DFT results

compound & symmetry & system & method & remark & result & experimental value \\
\hline
cubic antiperovskite Ca$_3$GeO & Pm-3m & - & HSE06 & - & lattice parameter along the a axis 4.723 Å; crystal density 3.292 g/cm3; mean nearest-neighbour distance 2.557 Å; smallest first-neighbour distance of oxygen 2.361 Å; longest O–neighbour distance in the first coordination sphere 2.361 Å & a = 4.728 Å (diffraction) \\
LaZnGa & Imm2 & - & r²SCAN & - & lattice parameter along the a axis 4.626 Å; b-axis lattice constant 7.686 Å; length of lattice vector c 7.595 Å; crystal density 6.740 g/cm3; mean nearest-neighbour distance 2.787 Å; d$_{min}$(Ga–any atom) 2.617 Å & - \\
Ti$_2$LaB$_2$ & I4/mmm & - & r²SCAN & - & lattice parameter along the a axis 3.935 Å; length of lattice vector c 11.12 Å; crystal density 4.941 g/cm3; mean nearest-neighbour distance 2.473 Å & - \\
Bi$_4$CuAu$_4$ & I-42m & under an applied pressure of 2 GPa & r²SCAN & - & lattice parameter along the a axis 5.980 Å; length of lattice vector c 11.87 Å; crystal density 13.20 g/cm3; mean nearest-neighbour distance 2.655 Å; smallest first-neighbour distance of copper 2.568 Å; longest Cu–neighbour distance in the first coordination sphere 2.764 Å & - \\
K2CdSiTe4 & Fmm2 & - & HSE06 & - & lattice parameter along the a axis 12.24 Å; b-axis lattice constant 12.32 Å; length of lattice vector c 21.52 Å; crystal density 4.479 g/cm3; mean nearest-neighbour distance 2.855 Å; smallest first-neighbour distance of potassium 3.557 Å & - \\
GeIn$_2$S$_4$ & C2/m & - & r²SCAN & - & lattice parameter along the a axis 13.72 Å; b-axis lattice constant 3.851 Å; length of lattice vector c 6.509 Å; crystal density 4.572 g/cm3; mean nearest-neighbour distance 2.582 Å; conventional-cell β 114.5 ° & - \\
MnIrO4 & P2/m & +2% biaxial strain in the (100) plane & r²SCAN+rVV10 & doubtful & lattice parameter along the a axis 4.542 Å; b-axis lattice constant 3.056 Å; length of lattice vector c 5.249 Å; crystal density 7.667 g/cm3; mean nearest-neighbour distance 1.949 Å; smallest first-neighbour distance of manganese 1.925 Å & - \\
M-type TaLuO$_4$ & - & biaxially strained by -0.5% in the (001) plane & HSE06 & - & lattice parameter along the a axis 6.888 Å; b-axis lattice constant 10.82 Å; length of lattice vector c 5.030 Å; crystal density 9.778 g/cm3; mean nearest-neighbour distance 1.955 Å; smallest first-neighbour distance of oxygen 1.860 Å & unstrained TaLuO4 (phase not stated): density 9.75 g/cm³ \\